crystal	symmetry	case	theory	remark	result	lab value
iridium zinc germanide (IrZn2Ge)	P6_3/mmc	(0001) slab, 16.4 Å film	DFT-r2SCAN	-	specific surface energy 1.16 J m-2	-
intermetallic Au2SnBi	-	(001) thin film, about 8 Å thick ({10-10} on the underlying hexagonal axes), with Sb for the outermost Bi	TASK	-	WF 4.75 eV	-
gold copper indium telluride (AuCuIn2Te4)	Fmm2	-	MS-PBEl	-	V/N 31.7 Å3/atom	-
intermetallic Mg5CuZn4	P4/mmm	neutral missing copper atom (v(Cu)), 40-atom cell	DFT-r2SCAN	-	electronic density of states near the Fermi level (within about 0.4 eV) 0.283 states/eV per atom	-
scheelite-type yttrium orthovanadate	-	vanadium-site iron (Fe(V)), 1 in 4	AK13	-	calculated max. energy gap near E_F 0.728 eV; calculated HOMO-LUMO gap 0.728 eV	undoped YVO4 (I41/amd): band gap 3.7 eV (host lattice of activated phosphor)
titanium monoselenide (TiSe)	Cmme	-	rev-vdW-DF2	doubtful: it relaxed to a cell whose proportions differ from the given one's by over 8%	V/N 18.2 Å3/atom	TiSe (P63/mmc): volume 17.06 Å³/atom (diffraction)
In3GaScAlP6	C2	-	rSCAN	-	effective mass of electrons 0.42 m0	-
intermetallic MnCo2	Cmcm	-	DFT-PBEsol	-	cell parameter a 2.422 Å; length of lattice vector b 12.70 Å; c-axis lattice parameter 3.880 Å; mass density 9.620 g/cm3; mean nearest-neighbour distance 2.387 Å; minimum atomic pair distance r_min 2.377 Å	-
K2NiF4-type Ca2SiO4	I4/mmm	Ta substituting for Ca, 1 in 10	r²SCAN+D3(BJ)	-	calculated max. energy gap near E_F 2.920 eV; calculated HOMO-LUMO gap 1.057 eV	-
BaSiTe3	P-1	(010) slab, 7.7 Å film	DFT-r2SCAN	-	specific surface energy 0.22 J m-2	-
lithium mercury bromide (Li2HgBr4)	I-4	-	DFT-PBEsol	-	V/N 28.3 Å3/atom	-
gallium aluminum phosphide (GaAl2P3)	C222_1	-	DFT-HSE06	-	V/N 20.5 Å3/atom	-
lead cadmium tin selenide (PbCdSn2Se4)	P2/m	neutral tin antisite on the cadmium site (Sn(Cd)), 32-atom cell	DFT-PBEsol	-	calculated HOMO-LUMO gap 0.000 eV	-
magnesium thallium tin telluride (MgTl2SnTe4)	I-42m	neutral missing tin atom (v(Sn)), 32-atom cell, from the pure elements	LAK	doubtful: it includes the strain energy of another functional's geometry	formation enthalpy 2.58 eV	-
NbMnAu2	P4/mmm	neutral Au vacancy, 32-atom cell, from the pure elements	DFT-HSE06	doubtful: it includes the strain energy of another functional's geometry	formation enthalpy 1.40 eV	-
titanium manganese sulfide (TiMnS4)	P2/m	2D slab, 2 layers	DFT (LDA)	-	electronic density of states near the Fermi level (within about 0.2 eV) 0.288 states/eV per atom; spin polarization around the Fermi energy -33.33 %; maximum local spin moment 2.600 μB	-